At the r2SCAN level, LaYSn2O7 (space group Imma, no. 74) shows a bulk modulus of 179 GPa.
When SrIrO3 (Pnma) is measured, the bulk modulus is 187.1 GPa. At the r2SCAN level, SrIrO3 (space group R-3, no. 148) shows a bulk modulus of 138 GPa.
At the r2SCAN level, SrLaZnTl (space group F-43m) shows a bulk modulus of 41 GPa.
When MgS (Fm-3m) is measured, the bulk modulus is 78.9 GPa. According to r2SCAN, MgS (space group P42/mnm, no. 136) has a bulk modulus of 55 GPa.
At the r2SCAN level, ZrNbAs (space group Pnma) shows a bulk modulus of 166 GPa.
At the r2SCAN level, LiHfPdIn (space group F-43m, no. 216) shows a bulk modulus of 119 GPa.
At the r2SCAN level, CaMnNCl (space group Pmmn, no. 59) shows a bulk modulus of 41 GPa.
At the r2SCAN level, Cu3Ga3Al (space group P-3m1, no. 164) shows a bulk modulus of 103 GPa.
According to r2SCAN+rVV10, Hf(CN2)2 (space group Pbcn, no. 60) has a bulk modulus of 48 GPa.
In experiments on Al4SiO8 (mullite, Pbam), the bulk modulus is 167.5 GPa (single crystal, 298 K, derived from single-crystal elastic constants, resonant ultrasound spectroscopy). At the r2SCAN level, Al4SiO8 (space group P-4m2, no. 115) shows a bulk modulus of 217 GPa.
At the r2SCAN level, Hf3P4 (space group I-43d, no. 220) shows a bulk modulus of 140 GPa.
At the r2SCAN level, TlNbO2F2 (space group Pc, no. 7) shows a bulk modulus of 49 GPa.